- orthorhombic Fe-Pt-Ni compound Fe₂PtNi₅ (Cmmm, #65): CHGNet 0.3.0 (machine-learned potential) volume per atom 12 A^3/atom
- monoclinic lead tin cadmium sulfide Pb₃Sn₂CdS₆ (C2/m, #12): HSE06 volume per atom 25 A^3/atom
- triclinic calcium manganese niobium oxide CaMn₂NbO₆ (P1, #1): r2SCAN volume per atom 12 A^3/atom
- tetragonal barium tungsten oxide BaW₇O₉ (P4/mmm, #123): r2SCAN volume per atom 12 A^3/atom
- monoclinic ordered PbSe₀.₇₅Te₀.₂₅ (Cm, #8): r2SCAN (remark: doubtful: the cells may differ in a second way, such as a distortion that only some of them made, so their differences needn't come from the stated change) volume per atom 31 A^3/atom
- trigonal francium silver sulfide FrAg₃S₂ (P3̄m1, #164): PBEsol volume per atom 31 A^3/atom
- tetragonal dizirconium silicide (Zr₂Si) (I4/mcm, #140), uniaxially strained by +0.75% along [001]: rMS-RPBEl volume per atom 20 A^3/atom [expt.: unstrained Zr2Si (I4/mcm): volume 19.29 Å³/atom (diffraction)]
- Tl3AsSeS2 (Cm): rev-vdW-DF2 volume per atom 28 A^3/atom
- tetragonal Fe-Au compound FeAu (P4/mmm, #123): PBEsol volume per atom 14 A^3/atom
- tetragonal palladium silver germanide Pd₂AgGe (P4/mmm, #123): MACE-MPA-0 (machine-learned potential) volume per atom 16 A^3/atom
- orthorhombic Sr₃SiSe (Imma, #74): PBE0 volume per atom 37 A^3/atom
- NaCN (Cc), at 0.5 GPa: PET-OMAD-S (machine-learned potential) volume per atom 16 A^3/atom
- tetragonal calcium magnesium platinum germanide Ca₂MgPt₄Ge₃ (P4̄m2, #115), biaxially strained by -3% in the (110) plane: r2SCAN volume per atom 19 A^3/atom
- rhombohedral sodium trichloride (NaCl₃) (R3̄m, #166), uniaxially strained by +0.5% along [11̄00]: PBEsol volume per atom 29 A^3/atom
- rhombohedral vanadium telluride V₃Te₄ (R3̄, #148): PET-OMat-S (machine-learned potential) volume per atom 25 A^3/atom [expt.: V3Te4 (C2/m): volume 22.29 Å³/atom (diffraction)]
- monoclinic benzene (C₆H₆) (P2₁/c, #14), at 1.5 GPa: PET-OMAD-S+D3(BJ) (machine-learned potential) volume per atom 8 A^3/atom [expt.: C6H6 (P21/c) at ambient pressure: volume 8.51 Å³/atom (296 K, diffraction)]